First-principles data

[HSE06] CuAlO2 [Pna21]: calculated bandgap energy = 2.2 eV
[MS-B86bl] MgTiZr2C [P4/mmm, tetragonal]: calculated bandgap energy = 0.0 eV
[HSE06] RbTlGe2Cl6 [R3]: calculated bandgap energy = 4.3 eV
[optB86b-vdW] Al3BP3As [Pmm2, orthorhombic], +1.5% (001) biaxial strain: calculated bandgap energy = 0.8 eV
[HISS] AlZrSiN [P63mc], on the lattice of AlTiSiN: calculated bandgap energy = 0.0 eV
[M11] MgO2 [Pa-3], -3% biaxial strain in the (001) plane, other dimensions held: calculated bandgap energy = 12.4 eV; vs experiment: MgO2 (Pa-3): optical gap = 4.41 eV (nanostructure, UV-Vis absorption)
[PBEsol] CdSnPAs [I2_12_12_1, orthorhombic]: calculated bandgap energy = 0.0 eV
[HSE06] CsRb2MgBr5 [Immm, orthorhombic], +0.75% (100) biaxial strain: calculated bandgap energy = 5.0 eV
[r²SCANh] Al2PAs [P3m1, trigonal], -1.2% (0001) biaxial strain: calculated bandgap energy = 2.5 eV
[LDA] Sn4SSeTe2 [R-3m, rhombohedral], under an applied pressure of 6 GPa: calculated bandgap energy = 0.0 eV
[HSE06] Ag4Hg2Si2Te5Se3 [P1, triclinic]: calculated bandgap energy = 1.1 eV
[HSEsol] YAg2Ga2 [Fmmm]: calculated bandgap energy = 0.0 eV
[HSE06] AgAuAl2Se4 [I-4]: calculated bandgap energy = 1.7 eV
[revM06] barium phosphide (Ba3P2) [P-3m1, trigonal] (remark: doubtful): calculated bandgap energy = 1.8 eV
[HSE06] GaAlBSb3 [Imm2, orthorhombic]: calculated bandgap energy = 0.6 eV
[M08-HX] Hf2SnS6 [P-3m1, trigonal]: calculated bandgap energy = 4.3 eV
[HSE06] trigonal barium disilicide, +1.5% (0001) biaxial strain: calculated bandgap energy = 0.0 eV; vs experiment: unstrained BaSi2 (Pnma): band gap = 1.3 eV
[HSE06] SrIn2I4 [C2/m, monoclinic], -0.8% (010) biaxial strain: calculated bandgap energy = 2.7 eV
[PBEsol] MoZr2Se3Te3 [Cm] (remark: not the ground state): calculated bandgap energy = 0.0 eV
[r2SCAN] LiYTe2 [P3m1]: calculated bandgap energy = 1.7 eV
[HSE06] Zr2NbIn [P4/mmm, tetragonal]: calculated bandgap energy = 0.0 eV
[HSE06] TaTiWSi6 [Fmm2, orthorhombic]: calculated bandgap energy = 0.0 eV
[M05-2X] Li4BrCl3 [Amm2]: calculated bandgap energy = 9.0 eV
[r²SCAN+SOC] LiTi2C [R3m, rhombohedral]: calculated bandgap energy = 0.0 eV